| Formula | Symmetry | Case | Functional | Remark | Result | experimental value |
|---|---|---|---|---|---|---|
| Pt3Hg | Pm-3m, #221 | +1.6% (111) biaxial strain | DFT (LDA) | - | minimum optical phonon frequency ω_min at the Γ point (imaginary modes negative) 97.00 1/cm | - |
| Cr3MnSi4 | R3, #146 | -1.6% (0001) biaxial strain | LAK | - | calculated VBM–CBM gap 0.0 eV | - |
| Ti3O | P312 | -1% biaxial strain in the (0001) plane | DFT-PBEsol | - | volume 13 Å3/atom | unstrained Ti3O (P-31c): volume = 13.72 Å³/atom (diffraction) |
| LiBiO3 (lithium bismuthate) | R-3c, #167 | - | WC | - | E_f -1.2 eV atom⁻¹ | - |
| Mg2CrPO6 | Cmcm, #63 | - | PBE+U | - | magnetization M 0.0 μB/atom | - |
| FeCo6Pt | P4/mmm, #123 | - | DFT-PBEsol | - | mean density of states in a window of roughly ±0.2 eV centred on EF 1.159 states/eV per atom; DOS spin polarization near EF -63.33 %; maximum local spin moment 2.545 μ_B | - |
| SrLa2Cu2O6 | I4/mmm, #139 | - | DFT-PBEsol | - | calculated VBM–CBM gap 0.0 eV | - |
| Mn2NiZnAl4 | Pmmm, #47 | (001) plane strained biaxially by -4.5%, remaining dimensions unchanged | DFT-PBE | - | magnetization M 0.5 μB/atom | - |
| ScYN2 | R-3m | - | DFT-HSE06 | - | calculated lowest direct bandgap 1.703 eV | - |
| NbSbO5 | Cc | -2.4% biaxial strain in the (001) plane, other dimensions held | HSE06@PBE | - | calculated lowest direct bandgap 4.204 eV | - |
| cubic antiperovskite Ca3SiO | - | - | DFT-PBE | - | E_f -1.5 eV atom⁻¹ | - |
| PbGe3O8 | Cmmm, #65 | - | r2SCAN+rVV10 | - | volume 10 Å3/atom | - |
| B2 rhodium aluminide | Pm-3m, #221 | - | AM05 | - | mean density of states in a window of roughly ±0.2 eV centred on EF 0.262 states/eV per atom; Fermi velocity averaged over the Fermi surface 5.787 10⁵ m/s | - |
| CoB (cobalt monoboride) | Cmcm, #63 | uniaxial [100] strain of +2.4% | DFT-PBE | without LO-TO splitting | highest-frequency Γ mode without LO–TO splitting 703 1/cm | - |
| In6PAs4Sb | R3 | - | MACE-MPA-0 (machine-learned potential) | - | Hill shear modulus 21.49 GPa; isotropic Young's modulus in the Voigt–Reuss–Hill (VRH) scheme 56.54 GPa; c11 79.74 GPa; c12 42.74 GPa; c13 28.44 GPa; c33 100.7 GPa | - |
| GeSe (germanium monoselenide) | - | isolated sheet | DFT-PBEsol | - | electron affinity (EA) 3.4 eV | - |
| SiS2 (silicon(IV) sulfide) | P42/nmc, #137 | - | GW (G0W0 from PBEsol) | - | calculated lowest direct bandgap 3.173 eV | - |
| zinc-blende CdTe | F-43m | - | GW (G0W0 from PBEsol) | - | calculated VBM–CBM gap 1.1 eV | band gap = 1.45 eV (cubic) |
| GeBiSbS4 | R3m | - | rVV10 | - | E_f -0.4 eV atom⁻¹ | - |
| monoclinic nickel(II) tungstate | - | uniaxial [001] strain of +1.5% | HSEsol | - | magnetization M 0.3 μB/atom | - |
| Sb2SeTe2 | - | isolated sheet, +3% in-plane biaxial strain | PBE+D3 | - | energy difference ΔE with respect to the unstrained lattice 13.71 meV atom⁻¹; mean normal membrane stress (tension positive) 2.242 N/m | - |
| PdPt | Imm2, #44 | same cell size and shape as NiPt | DFT-PBE | - | calculated VBM–CBM gap 0.0 eV | - |
| GeO2 | Fm-3m | - | PBE+D3(BJ) | doubtful: it includes the strain energy of another functional's geometry | energy relative to the Pccn phase 523.1 meV atom⁻¹ | - |
| HgZn3S3Te | Cm, #8 | - | HSE06+D3(BJ)-ATM | - | calculated VBM–CBM gap 0.9 eV | - |
| IrPdSi2 | Pmn21 | - | DFT-PBEsol | - | E_f -0.7 eV atom⁻¹ | - |
| YTaO4 (yttrium orthotantalate) | P-4m2, #115 | - | DFT-PBE | doubtful: it includes the strain energy of another functional's geometry | E_f -3.1 eV atom⁻¹ | YTaO4 (M' monoclinic, P2/c): formation enthalpy = -2067 kJ/mol (powder, 298 K, oxide melt solution calorimetry with literature oxide enthalpies) |
| Re2O4Cl5 | P1, #1 | - | DFT (LDA) | doubtful: it includes the strain energy of another functional's geometry | E_f -1.3 eV atom⁻¹ | - |
| SrCaCu2Se4 | P4/mmm, #123 | - | SevenNet-l3i5 (machine-learned potential) | - | volume 23 Å3/atom | - |
| Fe3Co2Ni | P-3m1, #164 | - | optB86b-vdW | doubtful: it includes the strain energy of another functional's geometry | E_f 0.0 eV atom⁻¹ | - |
| ZrTiSn2S8 | P2/m, #10 | same cell size and shape as ZrTiSn2Se8 | PBE+D3(BJ) | - | mean density of states in a window of roughly ±0.4 eV centred on EF 0.189 states/eV per atom | - |
| PtTa4C4Sn | P3m1, #156 | - | DFT-r2SCAN | - | lattice parameter a 3.590 angstrom; unit cell dimension c 14.20 angstrom; mass per unit volume 11.38 g/cm3; nearest-neighbor distance averaged over all atoms 2.145 angstrom | - |
| K2S (dipotassium sulfide) | Fm-3m, #225 | - | DFT-PBE | - | Hill shear modulus 9.71 GPa; isotropic Young's modulus in the Voigt–Reuss–Hill (VRH) scheme 24.77 GPa; c11 34.23 GPa; c12 10.49 GPa; c44 8.49 GPa | - |